Calculated properties

Task: estimate the rev-vdW-DF2 result for Nb<sub>3</sub>Se<sub>2</sub> in I4/mmm.
Answer: volume per atom 19.5 Å^3/atom

Q: What does HSE give for BeGeN<sub>4</sub>SiZn in Pc?
A: The net magnetization is 0.00 μB/atom.

Q: What does r²SCAN give for CaF<sub>4</sub>S<sub>2</sub>Y<sub>2</sub> in I4/mmm?
A: The ΔE<sub>f</sub> is -3.65 eV atom⁻¹.

Task: estimate the r²SCAN result for a (001) slab of Rb<sub>4</sub>S<sub>7</sub>Sc<sub>14</sub>Se<sub>14</sub> in C2/m.
Answer: surface formation energy 0.30 J m⁻²

Task: estimate the RPBE result for a (001) slab of RuSi in I4/mmm (slab: large).
Answer: H adsorption energy (RPBE) -0.56 eV

Task: estimate the r²SCAN result for B<sub>6</sub>Mn<sub>7</sub>Si<sub>2</sub> in Cmmm.
Answer: volume per atom 8.9 Å^3/atom

Q: What does r²SCAN give for an interstitial He atom in S<sub>8</sub>Sc<sub>3</sub>Y<sub>4</sub> in I4/mmm?
A: The binding energy of an extra helium atom to the host lattice is -0.29 eV, the volume occupied by a single inserted He atom is 2.4 Å3 and the Δμ<sub>tot</sub> of the cell upon incorporation of a single He atom is 0.00 μB.

Task: estimate the HSE result for In<sub>3</sub>Mg<sub>2</sub>S<sub>6</sub> in P1.
Answer: net magnetization 0.00 μB/atom

Q: What does r²SCAN+rVV10 give for BrIIn<sub>2</sub> in Amm2?
A: The theoretical density is 5.35 g/cm³, the decomposition energy (negative if stable) is 13 meV atom⁻¹ and the cohesive energy of the solid is 2.66 eV atom⁻¹.

Q: What does r²SCAN+rVV10 give for BiIPb<sub>2</sub>Te<sub>3</sub> in R3m?
A: The ΔE<sub>f</sub> is -0.41 eV atom⁻¹.

Q: What does r²SCAN give for BiHf<sub>16</sub>O<sub>44</sub>Ti<sub>5</sub> in P1?
A: The theoretical density is 9.12 g/cm³, the decomposition energy (negative if stable) is 46 meV atom⁻¹ and the cohesive energy of the solid is 7.35 eV atom⁻¹.

Task: estimate the r²SCAN result for delafossite CuAlO2 in R-3m.
Answer: B<sub>0</sub> 188 GPa
In the lab, it shows a bulk modulus of 200 GPa (high-pressure X-ray diffraction).